Relaxed structures from a DFT study of interstitial Al in ZrSiO4 (I41/amd)

They can include metastable forms and reference structures, such as a clean host or a free molecule. Learned potentials proposed many of the starting structures, and made any amorphous part.

A periodic cell (AlO168Si42Zr42, charge +1), relaxed in r2SCAN:
253
Lattice="-13.2452 0 5.988 -6.6226 -13.2452 0 3.3113 3.3113 14.9701" pbc="T T T"
O -4.542 -8.252 0.333
Si -3.34 -4.96 0.786
O -6.629 -12.802 1.162
O -6.634 -10.365 1.167
O -9.933 -12.83 1.82
O -3.332 -3.738 1.849
O -3.329 -6.175 1.854
Si -6.632 -11.583 2.239
Si -6.605 -4.957 2.256
Zr -3.293 -1.658 2.265
O -7.848 -8.266 2.679
O -5.408 -8.267 2.677
O -5.383 -1.649 2.673
O -1.206 -1.645 2.681
O -12.025 -11.577 3.307
O -7.847 -11.594 3.316
O -5.407 -4.957 3.346
O -7.849 -4.928 3.312
Zr -9.938 -11.605 3.745
Si -6.628 -8.262 3.748
Zr -9.835 -5.079 3.85
Zr -3.304 -4.96 3.77
Si -6.582 -1.633 3.762
O -9.922 -2.911 4.132
O -9.893 -9.532 4.181
O -9.98 -7.1 4.204
O -3.312 -7.042 4.181
O -3.302 -2.87 4.186
O -3.305 -0.439 4.177
O -6.624 -9.48 4.819
O -13.249 -9.402 4.793
O -6.635 -7.034 4.816
O -6.608 -2.862 4.82
O -6.616 -0.405 4.811
O 0.007 -0.423 4.818
O -13.187 -7.055 5.053
Zr -6.641 -11.577 5.225
Zr -13.244 -11.487 5.213
Si -9.934 -1.689 5.225
Si -9.936 -8.333 5.269
Zr -6.583 -4.95 5.27
Si -3.304 -1.651 5.258
Zr -13.292 -4.958 5.4
O -17.778 -11.601 5.663
O -15.341 -11.573 5.653
O -11.162 -11.58 5.661
O -8.725 -11.602 5.668
O -11.141 -4.958 5.675
O -8.704 -5.003 5.695
O -4.52 -4.951 5.684
O -2.085 -4.954 5.689
O -15.355 -8.281 6.349
O -8.704 -8.275 6.321
O -4.535 -8.251 6.314
O -11.159 -1.683 6.289
O -8.716 -1.675 6.296
O -4.529 -1.651 6.321
O -2.087 -1.646 6.33
O -11.132 -8.332 6.359
Si -16.555 -11.588 6.732
Si -9.947 -11.592 6.738
Zr -6.625 -8.268 6.741
Zr -6.617 -1.622 6.735
Zr -13.243 -8.286 6.761
Si -9.936 -4.972 6.77
Si -3.3 -4.946 6.757
Zr -13.235 -1.631 6.761
O -13.25 -10.37 7.152
O -6.656 -10.357 7.154
O -6.6 -6.173 7.171
O -13.241 -3.724 7.214
O -6.617 -3.735 7.165
O -6.63 0.444 7.156
O -0.028 0.449 7.151
O -13.255 -6.157 7.26
O -16.568 -10.37 7.806
O -9.931 -10.377 7.818
O -9.947 -6.188 7.834
O -3.309 -6.168 7.823
O -9.926 -3.744 7.821
O -3.308 -3.731 7.829
O -9.929 0.431 7.795
O -3.33 0.436 7.814
Si -13.254 -11.588 8.227
Si -6.683 -11.578 8.215
Zr -16.558 -8.271 8.244
Zr -3.313 -8.234 8.224
Si -6.611 -4.952 8.242
Zr -9.924 -1.653 8.238
Zr -9.936 -8.287 8.251
Si -13.242 -4.933 8.307
Zr -3.308 -1.646 8.251
O -14.473 -8.277 8.688
O -12.023 -8.28 8.688
O -7.838 -8.27 8.662
O -5.395 -8.286 8.667
O -1.215 -1.654 8.687
O -12.016 -1.639 8.66
O -7.841 -1.641 8.657
O -5.403 -1.64 8.664
O -18.655 -11.585 9.287
O -14.472 -11.58 9.299
O -12.04 -11.579 9.309
O -7.834 -4.96 9.309
O -5.394 -4.953 9.317
O -1.251 1.653 9.313
O 1.166 1.677 9.281
O -14.468 -4.924 9.357
O -12.014 -4.928 9.354
Zr -16.566 -11.577 9.707
Zr -9.958 -11.588 9.733
Si -13.248 -8.269 9.749
Si -6.62 -8.276 9.734
Si -13.231 -1.644 9.743
Si -6.623 -1.643 9.732
Si 0.018 -1.645 9.746
Zr -9.922 -4.964 9.756
Zr -3.3 -4.948 9.751
O -16.567 -9.485 10.154
O -9.935 -9.502 10.165
O -9.928 -7.058 10.171
O -3.308 -7.05 10.158
O -9.923 -2.863 10.161
O -3.32 -2.864 10.171
O -9.934 -0.423 10.155
O -3.316 -0.428 10.171
O -13.247 -9.49 10.823
O -6.625 -9.499 10.805
O -6.615 -7.057 10.806
O -13.243 -7.046 10.819
O -13.236 -2.859 10.818
O -6.624 -2.864 10.805
O -6.627 -0.426 10.811
O 0.009 -0.427 10.822
Zr -13.256 -11.578 11.227
Si -16.56 -8.267 11.229
Si -9.933 -8.281 11.234
Si -3.302 -8.266 11.229
Zr -6.61 -4.964 11.226
Si -9.933 -1.641 11.233
Si -3.313 -1.647 11.244
Zr -0.028 1.658 11.234
Zr -13.235 -4.952 11.259
O -15.343 -11.552 11.624
O -17.797 -11.549 11.608
O 2.096 1.696 11.62
O -11.141 -4.971 11.663
O -8.699 -4.964 11.653
O -4.523 -4.962 11.66
O -2.085 -4.947 11.664
O -4.545 1.65 11.665
O -2.099 1.652 11.663
O -15.341 -8.266 12.305
O -11.151 -8.286 12.31
O -8.712 -8.29 12.305
O -4.524 -8.277 12.295
O -2.086 -1.66 12.308
O -11.156 -1.648 12.301
O -8.713 -1.636 12.305
O -4.532 -1.644 12.32
Si -16.578 -11.553 12.664
Zr -13.246 -8.272 12.725
Zr -6.621 -8.278 12.721
Si -9.918 -4.961 12.725
Si -3.304 -4.957 12.733
Zr -6.631 -1.653 12.711
Zr 0.013 -1.654 12.745
Zr -13.243 -1.642 12.733
Si -3.322 1.647 12.729
O -6.615 -10.375 13.147
O -6.613 -6.189 13.145
O -6.592 -3.742 13.147
O -13.252 -10.371 13.168
O -13.252 -6.181 13.158
O -13.24 -3.736 13.159
O -6.659 0.432 13.179
O 0.025 0.436 13.158
O -16.589 -10.334 13.749
O -9.971 0.476 13.723
O -9.937 -10.384 13.806
O -9.916 -6.196 13.786
O -3.306 -6.181 13.799
O -9.926 -3.747 13.788
O -3.319 -3.74 13.81
O -3.308 0.431 13.806
Zr -9.929 -8.298 14.216
Zr -3.31 -8.257 14.215
Si -13.247 -4.959 14.227
Si -6.608 -4.968 14.213
Zr -3.299 -1.659 14.228
Zr -9.954 -1.638 14.235
Si -6.644 1.658 14.241
Si 0.019 1.657 14.226
O -14.471 -8.273 14.643
O -7.835 -8.301 14.642
O -5.396 -8.301 14.636
O -7.839 -1.742 14.646
O -12.028 -1.61 14.641
O -12.03 -8.274 14.652
O -1.225 -1.653 14.66
O -5.387 -1.617 14.691
O -14.462 -4.951 15.302
O -12.019 -4.978 15.279
O -7.833 -4.963 15.276
O -5.398 -4.971 15.294
O -5.407 1.64 15.317
O -1.202 1.648 15.294
O -7.848 1.697 15.343
O 1.238 1.665 15.3
Zr -10.042 1.732 15.572
Si -6.613 -8.308 15.711
Si -13.254 -8.249 15.71
Zr -9.931 -5.042 15.684
Zr -3.312 -4.96 15.732
Si -6.621 -1.742 15.701
Zr -3.266 1.653 15.708
O -9.982 -2.868 16.046
O -9.842 -0.303 15.998
O -9.925 -7.113 16.09
O -16.516 -9.495 16.152
O -9.942 -9.525 16.159
O -3.309 -2.865 16.16
O -3.297 -0.425 16.159
O -13.244 -9.473 16.793
O -13.287 -7.056 16.798
O -6.589 -7.09 16.779
O -13.184 -2.869 16.803
O -6.583 -2.882 16.839
O -6.885 -0.449 16.753
Si -9.936 -8.284 17.212
Zr -13.219 -4.976 17.22
Zr -6.637 -5.032 17.209
Al -8.624 -0.301 17.171
Zr -6.49 1.785 17.217
O -11.199 -5.211 17.619
O -8.66 -5.175 17.618
O -4.498 1.646 17.648
Si -10.04 -2.705 17.659
O -8.706 1.395 17.717
O -8.715 -1.682 18.238
O -15.33 -8.28 18.291
O -11.165 -8.27 18.273
O -11.145 -1.717 18.377
Zr -13.245 -8.234 18.733
Si -9.931 -4.77 18.651
Si -10.01 1.645 18.744
O -6.622 2.856 19.119
O -13.289 -6.186 19.167
O -13.201 -3.746 19.151
O -9.993 0.419 19.803
O -9.902 2.88 19.761
Si -13.246 -4.96 20.23
O -12.04 -1.637 20.699

A periodic cell (AlO168Si42Zr42, charge -1, atomic moments summing to 1.5 μB), relaxed in r2SCAN:
253
Lattice="-13.2452 0 5.988 -6.6226 -13.2452 0 3.3113 3.3113 14.9701" pbc="T T T"
O -4.513 -8.267 0.321
Si -3.365 -4.939 0.792
O -6.631 -12.812 1.158
O -6.609 -10.375 1.16
O -9.936 -12.798 1.815
O -3.338 -6.171 1.841
O -3.347 -3.723 1.859
Si -6.624 -11.592 2.23
Si -6.622 -4.969 2.259
Zr -3.317 -1.636 2.254
O -7.801 -8.306 2.668
O -5.372 -8.276 2.674
O -5.389 -1.662 2.682
O -1.229 -1.652 2.664
O -12.024 -11.602 3.311
O -7.839 -11.591 3.309
O -5.387 -4.964 3.317
O -7.789 -4.977 3.385
Zr -9.934 -11.572 3.731
Si -6.592 -8.283 3.742
Si -6.609 -1.655 3.746
Zr -9.86 -4.971 3.783
Zr -3.311 -4.952 3.757
O -9.9 -9.505 4.176
O -9.919 -7.058 4.193
O -3.298 -7.045 4.168
O -9.914 -2.884 4.194
O -3.304 -2.863 4.184
O -3.308 -0.422 4.169
O -13.248 -9.516 4.795
O -6.604 -9.501 4.813
O -13.112 -7.069 4.843
O -6.599 -7.066 4.817
O -6.619 -2.873 4.82
O -6.606 -0.442 4.826
O -0.01 -0.435 4.802
Zr -13.248 -11.602 5.233
Zr -6.627 -11.586 5.223
Si -9.915 -8.288 5.245
Zr -13.279 -4.957 5.208
Zr -6.605 -4.968 5.248
Si -9.937 -1.65 5.236
Si -3.314 -1.639 5.243
O -17.781 -11.589 5.651
O -15.332 -11.589 5.656
O -11.152 -11.584 5.661
O -8.71 -11.59 5.66
O -11.161 -4.97 5.681
O -8.707 -4.977 5.685
O -4.525 -4.959 5.663
O -2.089 -4.952 5.672
O -11.135 -8.311 6.32
O -8.698 -8.279 6.32
O -4.523 -8.28 6.301
O -15.32 -8.237 6.285
O -11.162 -1.654 6.302
O -8.719 -1.641 6.31
O -4.533 -1.641 6.313
O -2.096 -1.642 6.319
Si -16.558 -11.577 6.715
Si -9.931 -11.59 6.73
Zr -13.233 -8.269 6.742
Zr -6.611 -8.276 6.732
Si -9.946 -4.973 6.74
Si -3.311 -4.958 6.741
Zr -13.258 -1.655 6.72
Zr -6.628 -1.651 6.732
O -6.621 -10.366 7.15
O -0.012 0.44 7.147
O -13.243 -10.361 7.15
O -13.269 -6.183 7.158
O -6.617 -6.185 7.158
O -13.258 -3.734 7.156
O -6.624 -3.742 7.158
O -6.618 0.442 7.155
O -16.551 -10.355 7.787
O -9.924 -10.373 7.806
O -9.939 -6.192 7.813
O -3.329 -6.186 7.797
O -9.935 -3.746 7.8
O -3.33 -3.732 7.801
O -9.94 0.45 7.785
O -3.31 0.437 7.806
Si -13.242 -11.58 8.222
Si -6.625 -11.584 8.22
Zr -16.544 -8.261 8.22
Zr -9.925 -8.282 8.233
Zr -3.303 -8.266 8.225
Si -13.259 -4.958 8.22
Si -6.632 -4.964 8.227
Zr -3.334 -1.654 8.238
Zr -9.949 -1.648 8.203
O -14.459 -8.273 8.648
O -5.4 -8.277 8.648
O -12.039 -1.651 8.641
O -7.858 -1.645 8.643
O -5.417 -1.643 8.64
O -12.021 -8.272 8.652
O -7.837 -8.273 8.653
O -1.228 -1.651 8.671
O -18.649 -11.59 9.287
O -14.465 -11.581 9.286
O -12.021 -11.576 9.293
O -14.472 -4.955 9.302
O -12.036 -4.964 9.289
O -7.859 -4.966 9.285
O -5.418 -4.964 9.299
O -1.219 1.667 9.296
O 1.221 1.657 9.286
Zr -16.557 -11.57 9.696
Zr -9.932 -11.587 9.726
Si -13.241 -8.273 9.723
Si -6.618 -8.266 9.722
Zr -9.945 -4.966 9.713
Zr -3.332 -4.968 9.739
Si -13.253 -1.654 9.716
Si -6.638 -1.643 9.712
Si 0.01 -1.538 9.69
O -16.547 -9.483 10.137
O -9.929 -9.497 10.146
O -3.325 -7.067 10.139
O -9.973 -2.868 10.105
O -3.347 -2.863 10.144
O -9.972 -0.416 10.1
O -9.932 -7.059 10.153
O -3.321 -0.432 10.157
O -13.241 -9.493 10.79
O -6.617 -9.487 10.791
O -13.244 -7.052 10.787
O -6.629 -7.05 10.793
O -13.257 -2.87 10.793
O -6.633 -2.869 10.769
O -6.622 -0.417 10.769
O -0.034 -0.39 10.814
Zr -13.243 -11.585 11.215
Si -16.548 -8.27 11.217
Si -9.931 -8.28 11.223
Si -3.314 -8.28 11.217
Zr -13.249 -4.967 11.219
Zr -6.638 -4.955 11.213
Si -3.32 -1.656 11.228
Si -9.966 -1.64 11.155
Zr 0.005 1.691 11.223
O -17.783 -11.556 11.618
O -15.342 -11.567 11.612
O -11.165 -4.963 11.625
O -2.179 -4.968 11.622
O -8.729 -4.938 11.624
O -4.524 1.663 11.642
O -2.087 1.654 11.646
O 2.091 1.669 11.63
O -4.579 -4.975 11.657
O -11.179 -1.641 12.239
O -8.742 -1.629 12.199
O -15.331 -8.27 12.289
O -11.154 -8.286 12.287
O -8.709 -8.29 12.288
O -4.537 -8.274 12.286
O -2.089 -1.686 12.275
O -4.533 -1.648 12.307
Si -16.559 -11.553 12.681
Zr -13.242 -8.277 12.715
Zr -6.626 -8.251 12.72
Si -9.946 -4.958 12.697
Si -3.353 -4.964 12.723
Zr -13.265 -1.657 12.699
Zr -6.624 -1.655 12.701
Si -3.308 1.649 12.72
Zr -0.076 -1.581 12.852
O -13.265 -10.368 13.132
O -6.624 -10.339 13.146
O -13.258 -6.182 13.123
O -6.636 -6.181 13.146
O -6.573 -3.756 13.096
O -6.606 0.454 13.107
O -13.233 -3.739 13.154
O -0.006 0.482 13.167
O -9.914 -6.204 13.735
O -9.949 0.457 13.723
O -16.547 -10.355 13.774
O -9.919 -10.374 13.785
O -3.305 -6.188 13.789
O -9.968 -3.726 13.754
O -3.331 -3.743 13.799
O -3.313 0.425 13.789
Zr -9.941 -1.615 14.075
Zr -9.936 -8.288 14.219
Zr -3.311 -8.278 14.205
Si -13.261 -4.977 14.22
Si -6.567 -4.944 14.202
Si -6.611 1.652 14.202
Si -0.007 1.704 14.232
Zr -3.442 -1.662 14.259
O -7.843 -1.698 14.414
O -14.464 -8.295 14.629
O -12.033 -8.314 14.622
O -7.843 -8.266 14.643
O -5.403 -8.273 14.637
O -12.014 -1.563 14.61
O -5.503 -1.648 14.669
O -1.277 -1.618 14.69
O -14.523 -4.969 15.241
O -12.069 -5.034 15.302
O -5.336 -4.997 15.259
O -7.746 -4.864 15.292
O -7.83 1.603 15.273
O -5.38 1.689 15.256
O -1.225 1.678 15.299
O 1.21 1.688 15.301
Zr -9.865 -5.032 15.644
Si -13.245 -8.336 15.705
Si -6.621 -8.265 15.712
Zr -3.287 -4.971 15.714
Zr -3.318 1.647 15.715
Zr -9.926 1.662 15.685
Si -6.823 -1.635 15.795
O -16.544 -9.5 16.134
O -9.918 -9.532 16.137
O -9.979 -7.115 16.138
O -9.868 -0.39 16.059
O -3.325 -2.877 16.159
O -9.858 -2.784 16.197
O -3.337 -0.435 16.163
O -12.996 -2.815 16.699
O -13.248 -9.56 16.765
O -13.257 -7.16 16.803
O -6.608 -7.052 16.784
O -6.404 -2.899 16.828
Si -8.883 -1.496 16.782
O -6.333 -0.381 16.816
Si -9.938 -8.316 17.21
Zr -13.327 -5.057 17.189
Zr -6.562 -4.934 17.191
Al -11.288 -3.019 17.191
Zr -6.588 1.622 17.218
O -8.641 -5.018 17.641
O -8.705 1.602 17.632
O -4.509 1.691 17.645
O -11.072 -4.723 17.711
O -15.347 -8.289 18.283
O -11.147 -8.325 18.294
O -11.279 -1.82 18.419
O -8.713 -1.571 18.396
Zr -13.247 -8.292 18.689
Si -9.803 -4.971 18.745
Si -9.936 1.643 18.691
O -13.295 -3.722 19.127
O -6.628 2.873 19.135
O -13.238 -6.199 19.152
O -9.986 0.441 19.782
O -9.928 2.87 19.762
Si -13.24 -4.95 20.187
O -12.072 -1.603 20.701

A periodic cell (AlO168Si42Zr42, charge -3), relaxed in r2SCAN with forces of up to 0.10 eV/Å left:
253
Lattice="-13.2452 0 5.988 -6.6226 -13.2452 0 3.3113 3.3113 14.9701" pbc="T T T"
O -4.502 -8.344 0.375
Si -3.574 -5.055 0.719
O -6.65 -10.359 1.147
O -6.624 -12.801 1.189
O -9.942 -12.829 1.823
O -3.427 -3.815 1.832
O -3.117 -6.219 1.893
Si -6.627 -11.558 2.239
Si -6.291 -5.931 2.167
Zr -3.336 -1.723 2.222
O -7.883 -8.456 2.73
O -5.419 -1.674 2.651
O -1.236 -1.664 2.677
O -5.273 -8.661 2.798
O -12.035 -11.614 3.325
O -7.846 -11.576 3.318
O -7.969 -4.987 3.319
O -5.434 -5.121 3.358
Zr -9.94 -11.62 3.741
Si -6.573 -8.264 3.7
Zr -3.315 -5.004 3.72
Si -6.632 -1.671 3.73
Zr -9.941 -4.987 3.967
O -9.984 -9.534 4.194
O -9.93 -7.097 4.2
O -3.318 -7.092 4.197
O -9.939 -2.868 4.201
O -3.323 -2.898 4.16
O -3.332 -0.458 4.16
O -13.219 -9.523 4.812
O -6.652 -9.477 4.849
O -6.629 -7.083 4.84
O -6.63 -2.885 4.808
O -6.614 -0.453 4.814
O -0.016 -0.424 4.812
O -13.267 -7.094 4.873
Zr -13.244 -11.605 5.24
Zr -6.626 -11.55 5.228
Zr -6.634 -4.971 5.171
Si -3.326 -1.677 5.228
Si -9.944 -8.319 5.265
Zr -13.348 -4.979 5.288
Si -9.942 -1.646 5.264
O -17.767 -11.578 5.682
O -15.332 -11.609 5.665
O -11.158 -11.614 5.671
O -8.72 -11.602 5.662
O -4.552 -4.965 5.667
O -2.1 -4.986 5.677
O -11.164 -4.978 5.81
O -8.715 -4.983 5.756
O -15.317 -8.317 6.306
O -11.156 -8.289 6.344
O -8.727 -8.298 6.338
O -4.52 -8.314 6.322
O -11.155 -1.665 6.341
O -8.716 -1.652 6.33
O -4.541 -1.673 6.307
O -2.105 -1.666 6.301
Si -16.543 -11.601 6.747
Si -9.936 -11.601 6.736
Zr -6.624 -8.272 6.723
Si -3.332 -4.977 6.733
Zr -6.625 -1.67 6.747
Zr -13.255 -1.647 6.745
Zr -13.25 -8.283 6.756
Si -9.931 -4.975 6.837
O -13.242 -10.386 7.164
O -6.639 -10.36 7.157
O -13.247 -6.206 7.22
O -6.621 -6.187 7.165
O -13.283 -3.743 7.191
O -6.627 -3.741 7.169
O -6.625 0.423 7.164
O -0.003 0.447 7.154
O -16.484 -10.404 7.832
O -9.934 -10.382 7.809
O -3.33 -6.19 7.816
O -3.32 -3.753 7.799
O -9.938 0.416 7.808
O -3.313 0.424 7.802
O -9.908 -6.2 7.886
O -9.904 -3.743 7.878
Si -13.242 -11.603 8.238
Si -6.635 -11.578 8.223
Si -6.622 -4.966 8.233
Zr -3.321 -1.667 8.231
Zr -16.524 -8.298 8.256
Zr -9.926 -8.291 8.259
Zr -3.312 -8.275 8.251
Si -13.251 -4.965 8.259
Zr -9.932 -1.654 8.265
O -14.435 -8.32 8.673
O -12.004 -8.292 8.689
O -7.84 -8.266 8.673
O -5.399 -8.266 8.669
O -12.033 -1.657 8.673
O -5.408 -1.651 8.663
O -1.237 -1.655 8.653
O -7.839 -1.648 8.687
O -18.651 -11.584 9.304
O -14.452 -11.618 9.319
O -12.016 -11.591 9.298
O -12.014 -4.955 9.32
O -7.835 -4.964 9.32
O -5.4 -4.965 9.308
O -1.231 1.664 9.288
O 1.207 1.712 9.29
O -14.442 -4.938 9.36
Zr -16.55 -11.586 9.732
Si -6.618 -8.25 9.739
Zr -3.32 -4.958 9.741
Si -13.26 -1.649 9.735
Si -0.002 -1.649 9.716
Zr -3.308 1.645 9.729
Si -13.228 -8.293 9.751
Zr -9.923 -4.968 9.778
Si -6.613 -1.652 9.764
O -3.313 -2.873 10.114
O -3.296 -0.435 10.141
O -16.435 -9.538 10.21
O -9.922 -9.497 10.166
O -9.933 -7.061 10.188
O -3.315 -7.049 10.176
O -9.928 -2.872 10.181
O -9.934 -0.434 10.157
O -13.233 -9.505 10.828
O -6.628 -9.468 10.809
O -13.241 -7.063 10.812
O -6.616 -7.033 10.814
O -13.248 -2.864 10.815
O -6.607 -2.884 10.811
O -6.588 -0.423 10.817
O 0.024 -0.406 10.752
Si -9.931 -8.284 11.249
Si -3.31 -8.277 11.239
Zr -13.257 -4.963 11.238
Zr -6.609 -4.935 11.25
Si -3.271 -1.667 11.212
Si -9.903 -1.644 11.243
Zr -6.62 1.637 11.241
Zr 0.026 1.69 11.21
Si -16.534 -8.306 11.252
O -17.778 -11.568 11.646
O -4.522 1.693 11.63
O -2.075 1.683 11.635
O 2.119 1.761 11.636
O -15.333 -11.615 11.661
O -11.156 -4.976 11.669
O -8.714 -4.973 11.672
O -4.525 -4.928 11.671
O -2.098 -4.936 11.652
O -2.019 -1.705 12.215
O -15.325 -8.258 12.335
O -11.155 -8.28 12.314
O -8.711 -8.268 12.315
O -4.537 -8.288 12.301
O -4.49 -1.674 12.258
O -11.157 -1.645 12.283
O -8.698 -1.639 12.31
Si -16.559 -11.581 12.72
Zr -13.242 -8.276 12.742
Zr -6.622 -8.255 12.737
Si -9.936 -4.974 12.741
Zr -13.263 -1.645 12.714
Zr 0.1 -1.588 12.699
Si -3.3 1.69 12.701
Si -3.302 -4.952 12.756
Zr -6.503 -1.644 12.866
O 0.195 0.552 13.03
O -13.279 -10.35 13.172
O -6.641 -10.315 13.17
O -13.254 -6.185 13.155
O -6.623 -6.175 13.185
O -6.62 -3.753 13.167
O -13.257 -3.749 13.151
O -6.607 0.473 13.155
O -3.298 -6.231 13.731
O -3.315 0.471 13.742
O -16.541 -10.363 13.793
O -9.935 -10.338 13.773
O -9.934 -6.186 13.815
O -9.952 -3.744 13.791
O -9.969 0.445 13.783
O -3.277 -3.758 13.857
Zr -9.933 -8.278 14.249
Zr -3.315 -8.238 14.234
Si -13.259 -4.966 14.229
Zr -9.999 -1.647 14.185
Zr -3.176 -1.627 14.249
Si -6.635 1.672 14.241
Si 0.022 1.669 14.197
Si -6.617 -4.949 14.258
O -1.061 -1.092 14.354
O -12.073 -1.654 14.582
O -7.876 -1.639 14.573
O -5.307 -1.617 14.594
O -14.467 -8.257 14.667
O -12.032 -8.262 14.664
O -7.851 -8.263 14.662
O -5.413 -8.279 14.658
O -14.481 -4.963 15.294
O -12.044 -4.99 15.3
O -5.411 -4.968 15.341
O -7.85 -4.924 15.323
O -7.857 1.621 15.314
O -1.212 1.641 15.256
O -5.428 1.737 15.314
O 1.211 1.655 15.308
Si -13.25 -8.255 15.736
Si -6.632 -8.291 15.73
Zr -9.963 -4.935 15.737
Zr -9.959 1.641 15.721
Zr -3.318 1.597 15.683
Zr -3.294 -4.857 15.844
O -1.904 -2.491 15.833
O -16.537 -9.485 16.142
O -9.951 -9.493 16.142
O -10.119 -2.903 16.134
O -10.146 -0.384 16.128
O -3.605 -0.353 16.076
O -9.935 -7.048 16.171
Si -7.635 -1.636 16.175
Al -5.005 -1.501 16.391
O -13.266 -9.478 16.808
O -6.653 -7.075 16.808
O -13.251 -7.042 16.81
O -13.211 -2.877 16.758
O -6.559 -2.796 16.788
O -6.54 -0.449 16.755
Si -9.944 -8.286 17.22
Zr -6.608 -4.984 17.234
Zr -13.258 -4.936 17.236
Si -9.711 -1.639 17.181
Zr -6.621 1.695 17.235
O -11.168 -4.989 17.674
O -8.721 -4.91 17.658
O -8.705 1.596 17.665
O -4.568 1.684 17.671
O -15.331 -8.291 18.292
O -11.163 -8.286 18.297
O -11.054 -1.636 18.278
O -8.739 -1.683 18.571
Zr -13.255 -8.258 18.728
Si -9.939 -4.968 18.736
Si -9.938 1.667 18.729
O -13.252 -6.183 19.148
O -13.287 -3.741 19.159
O -6.644 2.886 19.16
O -9.981 0.464 19.822
O -9.913 2.891 19.798
Si -13.249 -4.967 20.229
O -12.108 -1.799 20.674
